{"formula": "TlCu2O4", "sg": "C2/c, No. 15", "xc": "r2SCAN", "mean atomic volume [Å^3/atom]": 10.9}
{"formula": "Na4GeO4 (sodium orthogermanate)", "sg": "P-1, No. 2", "xc": "a learned potential, on a structure that the potential relaxed and DFT didn't", "V_MLIP (MLIP-relaxed geometry, not DFT-relaxed) [Å^3/atom]": 13.35, "MLIP formation energy (MLIP-relaxed structure, no DFT relaxation) [eV atom⁻¹]": -1.979, "MLIP energy above competing phases (MLIP-relaxed structure, no DFT relaxation) [meV per atom]": -123}
{"formula": "TlCuTiF7", "sg": "P-1, No. 2", "xc": "r2SCAN+U", "mean atomic volume [Å^3/atom]": 14.0}
{"formula": "Mg4Ni6SiP", "sg": "R-3m, No. 166", "xc": "PBEsol", "mean atomic volume [Å^3/atom]": 12.7}
{"formula": "KMo3Se3", "sg": "P6_3/m, No. 176", "xc": "r2SCAN", "net spin moment [Bohr magnetons per atom]": 0.00}
{"formula": "KAuSe2", "sg": "P4/mbm, No. 127", "expt.": "volume = 27.16 Å³/atom (diffraction)", "xc": "r2SCAN+rVV10", "mean atomic volume [Å^3/atom]": 26.9}
{"formula": "Zr2MoO4(PO4)2 (zirconium molybdate phosphate)", "sg": "Pbcn, No. 60", "xc": "r2SCAN+U", "mean atomic volume [Å^3/atom]": 15.8}
{"formula": "YFe2B2", "sg": "I4/mmm, No. 139", "case": "nonmagnetic calculation", "xc": "r2SCAN", "shear modulus G [GPa]": 70, "modulus of elasticity [GPa]": 177}
{"formula": "Mg3PbBi", "sg": "P3m1, No. 156", "xc": "r2SCAN", "mass density [g/cm^3]": 5.86, "energy of cohesion [eV atom⁻¹]": 2.18, "N(E_F) [per eV per atom]": 0.393}
{"formula": "1T-titanium diselenide", "xc": "r2SCAN+rVV10", "net spin moment [Bohr magnetons per atom]": 0.00}
{"formula": "AgCuS (silver copper sulfide)", "sg": "P2_1/m, No. 11", "xc": "r2SCAN", "net spin moment [Bohr magnetons per atom]": 0.00}
{"formula": "CdFeF4", "sg": "I41/a", "xc": "r2SCAN+U", "E_form [eV atom⁻¹]": -2.48}
{"formula": "AlVMo2O6", "sg": "R3, No. 146", "xc": "r2SCAN+U", "mass density [g/cm^3]": 5.72, "energy relative to competing phases [meV per atom]": 25}
{"formula": "C3H6PN", "sg": "P2_1/m, No. 11", "xc": "r2SCAN+D4", "E_form [eV atom⁻¹]": -0.04}
{"formula": "β-zinc pyrovanadate", "xc": "PBE", "net spin moment [Bohr magnetons per atom]": 0.00}
{"formula": "Cs2IrCl6 (cesium hexachloroiridate(IV))", "sg": "I4/mmm, No. 139", "xc": "r2SCAN+rVV10", "mean atomic volume [Å^3/atom]": 28.8}
{"formula": "MnCu4In", "sg": "P6_3mc, No. 186", "case": "transition: Curie", "xc": "PBE force theorem, mean field", "mean-field Curie temperature from the magnetic force theorem [K]": 127}
{"formula": "BaSm2PtO5", "sg": "P4/mbm, No. 127", "xc": "r2SCAN", "E_form [eV atom⁻¹]": -2.92}
{"formula": "RbBiFe2O5", "sg": "P2/c, No. 13", "xc": "r2SCAN+U", "mass density [g/cm^3]": 5.86, "energy relative to competing phases [meV per atom]": -13}
{"formula": "CoF4 (cobalt tetrafluoride)", "sg": "I4_1md, No. 109", "xc": "r2SCAN+U", "remark": "the magnetic order is undecided", "largest site-resolved magnetic moment [Bohr magnetons]": 0.75, "magnetic polarization J [T]": 0.21, "energy change from FM to the most stable non-FM ordering [meV per magnetic atom]": 0.0}
{"formula": "CaCd4O5", "sg": "I4/m, No. 87", "xc": "r2SCAN", "mean atomic volume [Å^3/atom]": 13.2}
{"formula": "RbLaBe4P4", "sg": "P4/mmm, No. 123", "case": "nonmagnetic calculation", "xc": "r2SCAN", "shear modulus G [GPa]": 40.1, "modulus of elasticity [GPa]": 98.8}
{"formula": "H3B7O9", "sg": "P1, No. 1", "xc": "PBE", "E_form [eV atom⁻¹]": -1.86}
{"formula": "Cu2SiSe3", "sg": "Cc, No. 9", "xc": "HSEsol", "E_form [eV atom⁻¹]": -0.43}
{"formula": "CoAlO3", "sg": "R32, No. 155", "xc": "r2SCAN", "mass density [g/cm^3]": 5.25, "energy relative to competing phases [meV per atom]": 30, "energy of cohesion [eV atom⁻¹]": 5.66}
{"formula": "NiPd2Te2", "sg": "P-4m2", "xc": "r2SCAN", "calculated bandgap energy [eV]": 0.00}
{"formula": "RuSF3", "sg": "Cc, No. 9", "xc": "r2SCAN", "largest site-resolved magnetic moment [Bohr magnetons]": 1.03, "magnetic polarization J [T]": 0.00, "energy change from FM to the most stable non-FM ordering [meV per magnetic atom]": -56}
{"formula": "PbHfO3 (lead hafnate)", "sg": "C2/m, No. 12", "xc": "r2SCAN", "E_form [eV atom⁻¹]": -2.70}
{"formula": "Na2Fe5O8", "sg": "C2, No. 5", "xc": "r2SCAN", "net spin moment [Bohr magnetons per atom]": 0.27}
{"formula": "FeZrF6", "sg": "P-1, No. 2", "xc": "r2SCAN+U", "calculated direct band gap [eV]": 3.27}
{"formula": "K2LaIO6", "sg": "Fm-3m", "xc": "r2SCAN+rVV10", "calculated direct band gap [eV]": 3.31}
{"formula": "Cs2ThO3 (cesium thorate)", "sg": "Cmc2_1, No. 36", "expt.": "Cs2ThO3 (cubic): density = 6.349 g/cm³ (theoretical (X-ray) density)", "xc": "r2SCAN+rVV10", "mass density [g/cm^3]": 6.15, "energy relative to competing phases [meV per atom]": 70, "energy of cohesion [eV atom⁻¹]": 5.44}